DFT results

SiC (P-6m2) by PBEsol+D3(BJ) → volume 10.8 A^3/atom [measured: SiC (51-layer polytype, R3m): volume = 10.34 Å³/atom (diffraction)]
fluorite-type SrCl2 by PBE+D4 → volume 28.2 A^3/atom [measured: volume = 28.23 Å³/atom (diffraction)]
pyrochlore La2Hf2O7 (Fd-3m) by DFT (PBE) → volume 14.4 A^3/atom
In5AlPSb5 (P1) by MACE-MPA-0 (machine-learned potential) → volume 33.2 A^3/atom
SrGaSiH (P3m1) by DFT (PBE) → volume 19.2 A^3/atom [measured: volume = 19.00 Å³/atom (diffraction)]
1T-HfS2 (P-3m1) by r2SCAN+rVV10 → volume 22.4 A^3/atom
Ge2SiN4 (P21/m) by DFT-LDA → volume 11.6 A^3/atom
ordered Hf0.5Ti0.5O2 (I41/a) by PET-OMat-S (machine-learned potential) → volume 10.8 A^3/atom
Ti4CS (I-4m2) by PET-OMat-S (machine-learned potential) → volume 15.4 A^3/atom
MgPb (R-3m) by DFT (PBE) → volume 26.9 A^3/atom
LuNi2B2C (I4/mmm) by MACE-MPA-0 (machine-learned potential) → volume 10.5 A^3/atom
Ca2VN3 (C2/c) by DFT (PBEsol) → volume 13.7 A^3/atom [measured: volume = 14.09 Å³/atom (293 K, diffraction)]
zinc-blende Si0.5Ge0.5 by r2SCAN meta-GGA → volume 21.5 A^3/atom
Hf6TaWC8 (I4/mmm) by PET-OMAD-S (machine-learned potential) → volume 11.7 A^3/atom
TiNi2AuZn2 (P4mm) by revPBE → volume 14.1 A^3/atom
MoCr2Si6 (C222) by PET-OMat-S (machine-learned potential) → volume 12.5 A^3/atom
Y2InCu3O6 (C2/m) by DFT (PBEsol) → volume 14.7 A^3/atom
HfZrSi2O8 (I-4m2) by DFT (PBE) → volume 11.1 A^3/atom
L10 NiCu by r2SCAN meta-GGA → volume 10.9 A^3/atom
ordered Si0.5Ge0.25Sn0.25 (R3m) by DFT (PBE) → volume 25.0 A^3/atom
HfZr3C2Si2 (Pm) by MACE-MPA-0 (machine-learned potential) → volume 14.6 A^3/atom
Sn3CSi12 (P3m1) by MACE-MPA-0 (machine-learned potential) → volume 21.3 A^3/atom
ordered Al0.25Ga0.75P (P-43m) by CHGNet 0.3.0 (machine-learned potential) → volume 20.8 A^3/atom
ordered Bi2Se2.5S0.5 (Pm) by PBE+D3(BJ) → volume 27.8 A^3/atom
RuPt2Al3 (P2/m) by DFT (PBEsol) → volume 13.8 A^3/atom
NaSnP (P63mc) by r2SCAN meta-GGA → volume 25.6 A^3/atom
Ti2GeO6 (C2) by DFT (PBEsol) → volume 17.1 A^3/atom
ScBiSb2Te6 (Pm) by PET-OMAD-S+D3(BJ) (machine-learned potential) → volume 29.5 A^3/atom
4H diamond (C) (P63/mmc) by MACE-MPA-0 (machine-learned potential) → volume 5.8 A^3/atom [measured: C (Fd-3m): volume = 5.67 Å³/atom (diffraction)]
Sc2GaAl2N5 (Imm2) by PET-OMat-S (machine-learned potential) → volume 12.4 A^3/atom
CoSnO3 (R-3) by PET-OMat-S (machine-learned potential) → volume 11.8 A^3/atom
ordered Mg0.5Zn0.5Te (R3m) by PET-OMat-S (machine-learned potential) → volume 32.0 A^3/atom